Computed values

Li2ThTe3 (C2/m) by r²SCANh, of the electrons alone, at long wavelengths -> birefringence 0.151, optical refractive index 2.639
TiV<sub>3</sub>O<sub>9</sub> (Cc) by HSE06, on the structure from r²SCAN+U, of the electrons alone, at long wavelengths -> birefringence 0.072, optical refractive index 2.156
CdIn<sub>3</sub>AsTe<sub>4</sub> (P1) by r²SCAN, of the electrons alone, at long wavelengths -> birefringence 0.033, optical refractive index 3.015
MgInGaO4 (R3m) by r²SCANh, of the electrons alone, at long wavelengths -> birefringence 0.056, optical refractive index 1.873
double perovskite Ba2MgWO6 (Fm-3m) by r²SCAN0, of the electrons alone, at long wavelengths -> birefringence 0.000, optical refractive index 1.969
NaYMnWO<sub>6</sub> (P2<sub>1</sub>) by HSE06, on the structure from r²SCAN+U, of the electrons alone, at long wavelengths -> birefringence 0.074, optical refractive index 2.064
SrNb<sub>2</sub>O<sub>6</sub> (Pnma) by HSE06, of the electrons alone, at long wavelengths -> birefringence 0.248, optical refractive index 2.120
Magnéli phase V<sub>6</sub>O<sub>11</sub> by HSE06, on the structure from r²SCAN+U, of the electrons alone, at long wavelengths -> birefringence 0.303, optical refractive index 2.612
Mn<sub>2</sub>VO<sub>5</sub> (C2/c) by PBEsol+U, on the structure from r²SCAN+U, of the electrons alone, at long wavelengths -> birefringence 0.344, optical refractive index 2.589
β-Sr<sub>2</sub>SiO<sub>4</sub> by r²SCAN, of the electrons alone, at long wavelengths -> birefringence 0.028, optical refractive index 1.753; vs expt.: refractive index = 1.727 (at 656 nm, middle principal value, dispersion immersion method)
KClO<sub>4</sub> (F-43m) by HSE06, of the electrons alone, at long wavelengths -> birefringence 0.000, optical refractive index 1.395; vs expt.: KClO4 (Pnma): refractive index = 1.4724 (at 589 nm, tabulated value at the sodium D line)
Ba<sub>2</sub>ZnO<sub>2</sub>I<sub>2</sub> (C2/m) by HSEsol, of the electrons alone, at long wavelengths -> birefringence 0.076, optical refractive index 1.992
Ca<sub>2</sub>Ge<sub>3</sub>O<sub>8</sub> (C2/m) by r²SCANh, of the electrons alone, at long wavelengths -> birefringence 0.087, optical refractive index 1.811
Ca<sub>2</sub>BeSi<sub>2</sub>O<sub>7</sub> (P-42<sub>1</sub>m) by r²SCAN, of the electrons alone, at long wavelengths -> birefringence 0.014, optical refractive index 1.689; vs expt.: refractive index = 1.664 (gugiaite, at 589 nm, single value)
La<sub>3</sub>SmCr<sub>4</sub>O<sub>12</sub> (Pm) by HSE06, on the structure from r²SCAN+U, of the electrons alone, at long wavelengths -> birefringence 0.022, optical refractive index 2.205
ZnGa<sub>2</sub>GeN<sub>4</sub> (Pmn2<sub>1</sub>) by r²SCAN, of the electrons alone, at long wavelengths -> birefringence 0.033, optical refractive index 2.337
CaSc<sub>2</sub>O<sub>4</sub> (Pnma) by r²SCAN, of the electrons alone, at long wavelengths -> birefringence 0.074, optical refractive index 2.053
calcite-type VBO3 (R-3c) by HSE06, on the structure from r²SCAN+U, of the electrons alone, at long wavelengths -> birefringence 0.087, optical refractive index 2.011
Li<sub>2</sub>Ti<sub>4</sub>O<sub>9</sub> (P-3c1) by r²SCANh, of the electrons alone, at long wavelengths -> birefringence 0.115, optical refractive index 2.242
Al<sub>2</sub>HfO<sub>5</sub> (Cmcm) by PBE0, of the electrons alone, at long wavelengths -> birefringence 0.068, optical refractive index 1.796
Al<sub>2</sub>GeTe (I-42d) by r²SCAN, of the electrons alone, at long wavelengths -> birefringence 0.029, optical refractive index 3.169
ZnMnSi2O6 (C2/c) by HSE06, on the structure from r²SCAN, of the electrons alone, at long wavelengths -> birefringence 0.030, optical refractive index 1.742
ZnAlAsS (R3m) by r²SCANh, of the electrons alone, at long wavelengths -> birefringence 0.015, optical refractive index 2.545
Ca<sub>3</sub>Nb<sub>2</sub>O<sub>8</sub> (I4<sub>1</sub>/a) by r²SCAN, of the electrons alone, at long wavelengths -> birefringence 0.013, optical refractive index 2.022
SiTe (Cmc2<sub>1</sub>) by r²SCAN, of the electrons alone, at long wavelengths -> birefringence 0.464, optical refractive index 3.267
BaZn2O3 (Immm) by r²SCANh, of the electrons alone, at long wavelengths -> birefringence 0.004, optical refractive index 2.032
CuZn<sub>3</sub>InS<sub>5</sub> (C222<sub>1</sub>) by r²SCANh, of the electrons alone, at long wavelengths -> birefringence 0.017, optical refractive index 2.406
Ca<sub>5</sub>Se<sub>4</sub>S (I-4m2) by HSEsol, of the electrons alone, at long wavelengths -> birefringence 0.035, optical refractive index 2.084
Sr2Hf7O16 (R-3) by r²SCAN0, of the electrons alone, at long wavelengths -> birefringence 0.024, optical refractive index 1.959
In<sub>2</sub>SiO<sub>5</sub> (C2/c) by PBE0, of the electrons alone, at long wavelengths -> birefringence 0.032, optical refractive index 1.829
pyroxene CaCoGe<sub>2</sub>O<sub>6</sub> by HSE06, on the structure from r²SCAN+U, of the electrons alone, at long wavelengths -> birefringence 0.040, optical refractive index 1.836
Al<sub>3</sub>CrO<sub>6</sub> (R3) by HSE06, on the structure from r²SCAN+U, of the electrons alone, at long wavelengths -> birefringence 0.012, optical refractive index 1.881